DFT-HSE06 gives Sc4NbP5 in Immm (remark: doubtful: it includes the strain energy of another functional's geometry) a formation enthalpy of -1.50 eV per atom.
DFT-HSE06 gives CaO (+2.4% uniaxial strain along [110]) a calculated band gap of 5.23 eV. Experimentally, unstrained CaO (Fm-3m) has a band gap of 7.0 eV.
DFT-PBEsol gives La4As2SSe2 in C2/m (+2% uniaxial strain along [010], other dimensions held) a density of states N(E) averaged over approximately E_F ± 0.2 eV of 0.376 states/eV per atom, an E(ε) − E(0) of 3.088 meV per atom and a stress along the uniaxial loading direction (positive for tension) of 1.845 GPa.
PET-OMAD-S (machine-learned potential) gives ordered Sn0.5Si0.375Ge0.125 in P3m1 a cell volume per atom of 27.2 Å³ per atom.
DFT-r2SCAN predicts that Cs2TiI6 in Fm-3m has a minimum optical phonon frequency ω_min at the Γ point (imaginary modes negative) of 21.43 cm-1 and an extraordinary minus ordinary refractive index of 0.000.
DFT-HSE06 gives CuGePSe in R3m a calculated band gap of 0.00 eV.
PET-MAD-S 1.6 (machine-learned potential) predicts that HfTi3Sn2 in P3m1 has a formation enthalpy of -0.35 eV per atom.
SevenNet-0 (machine-learned potential) predicts that Ti5Mo3 in P4/mmm (-0.75% uniaxial strain along [001]) has a cell volume per atom of 16.0 Å³ per atom.
WC gives SnSiGeO6 in P1 (+0.8% biaxial strain in the (010) plane) an electron effective mass of 0.49 m₀.
DFT-r2SCAN gives Ga2SbB2As5 in Cm (on the lattice of Ga2AlB2As5) a mean nearest-neighbour (NN) spacing of 2.223 angstrom and an average distance from the Sb site to its 4 nearest neighbors of 2.716 angstrom.
rev-vdW-DF2 predicts that 1T-PdS2 in P-3m1 has a cell volume per atom of 17.1 Å³ per atom. As measured, PdS2 (Pbca) has a volume of 18.99 Å³/atom (diffraction).
DFT-PBEsol gives Zn6S3Se2Te in R3m (+4.5% shear strain between [0001] and [1-100]) a calculated minimum direct band gap of 0.217 eV.
DFT-PBEsol predicts that Fe3Pt12Al in P4/mmm (+2.25% biaxial strain in the (001) plane, other dimensions held) has a density of states N(E) averaged over approximately E_F ± 0.4 eV of 0.879 states/eV per atom, a spin polarization near E_F of -4.94 %, a largest atomic spin magnetic moment of 3.393 μB, an E(ε) − E(0) of 23.77 meV per atom and a direction-averaged in-plane stress σ_ip (positive for tension) of 11.00 GPa.
DFT-r2SCAN predicts that Mn2IrCo2PdGa2 in P-4m2 (at 4 GPa) has a relative change in volume ΔV/V_0 of -2.146 %.
DFT-PBEsol predicts that θ-TaN in P-6m2 (-1.2% biaxial strain in the (10-10) plane) has a density of states N(E) averaged over approximately E_F ± 0.2 eV of 0.033 states/eV per atom, an E(ε) − E(0) of 8.057 meV per atom and a direction-averaged in-plane stress σ_ip (positive for tension) of -10.36 GPa.
optB86b-vdW predicts that L12 AuCu3 (+3.6% shear strain between [001] and [110]) has a density of states N(E) averaged over approximately E_F ± 0.2 eV of 0.290 states/eV per atom and a mean Fermi speed of 8.686 10⁵ m/s.
DFT-r2SCAN predicts that spinel Ni2GeO4 has a largest atomic spin magnetic moment of 1.658 μB and a median optical transition energy of 7.854 eV. Experiment gives it an ordered moment of 2.2 μB (cubic, for Ni, 4.2 K).
MACE-MPA-0 (machine-learned potential) predicts that ScCo2Ga in Cmcm (remark: doubtful: it relaxed to a cell whose proportions differ from the given one's by over 8%) has a minimum optical phonon frequency ω_min at the Γ point (imaginary modes negative) of -46.59 cm-1.
DFT-PBEsol gives MgSc2TiO in P4/mmm a cell volume per atom of 16.3 Å³ per atom.
DFT-HSE06 predicts that Na2LiWO3Br3 in R3 has a calculated minimum direct band gap of 3.991 eV.
DFT-PBEsol gives TaRh2Al5 in I4/mmm (at 6 GPa) a density of states N(E) averaged over approximately E_F ± 0.2 eV of 0.164 states/eV per atom, a G_VRH of 109.5 GPa, an E_Hill of 274.5 GPa, an elastic stiffness c11 of 316.6 GPa, an elastic stiffness c12 of 118.2 GPa and an elastic stiffness c13 of 131.3 GPa.
rev-vdW-DF2 gives In2ZrSe3 in P21/m (-1.2% biaxial strain in the (010) plane) an E(ε) − E(0) of 1.630 meV per atom and a direction-averaged in-plane stress σ_ip (positive for tension) of -0.783 GPa.
rVV10 predicts that ordered Zr0.5Ti0.5Se2 in C2 has a formation enthalpy of -1.18 eV per atom.
DFT-r2SCAN gives Fe4CoGa2 in R-3m (remark: doubtful: it includes the strain energy of another functional's geometry) a formation enthalpy of -0.07 eV per atom.